DFT results

With GFN1-xTB (tight binding), we obtain for In5P4Sb in Imm2 (-1.2% biaxial strain in the (100) plane) (remark: without LO-TO splitting) an ω_max(Γ) of 352 1/cm.

With GGA-PBEsol, we obtain for 2H-Si0.5Ge0.5 (under +3.6% shear between [11-20] and [0001]) (remark: without LO-TO splitting) an ω_max(Γ) of 405 1/cm. Experiment gives Si0.5Ge0.5 (diamond-type random alloy, Fd-3m) a highest zone-centre phonon of 490 cm⁻¹ (film, 300 K, Raman scattering).

Calculations on WC-type molybdenum phosphide with MACE-MPA-0 (machine-learned potential) (remark: without LO-TO splitting) yield an ω_max(Γ) of 229 1/cm. In the lab, it shows a highest zone-centre phonon of 409 cm⁻¹ (single crystal, Raman at room temperature).

Calculations on monoclinic Sc6SbAs3Se2 in C2 with PET-OMAD-S (machine-learned potential) (remark: without LO-TO splitting) yield an ω_max(Γ) of 273 1/cm.

Calculations on hexagonal FeCo5 in P-62m with PET-OMat-S (machine-learned potential) (remark: without LO-TO splitting) yield an ω_max(Γ) of 266 1/cm.

Calculations on Sr2Ca2Zn2P2BiSb in Cm with HSE (remark: without LO-TO splitting) yield an ω_max(Γ) of 272 1/cm.

Calculations on rhombohedral ordered Cd0.2Hg0.6Zn0.2S in R3m with MACE-MPA-0 (machine-learned potential) (remark: without LO-TO splitting) yield an ω_max(Γ) of 294 1/cm.

Calculations on orthorhombic IrNi5 in Cmmm with GGA-PBEsol (remark: without LO-TO splitting) yield an ω_max(Γ) of 281 1/cm.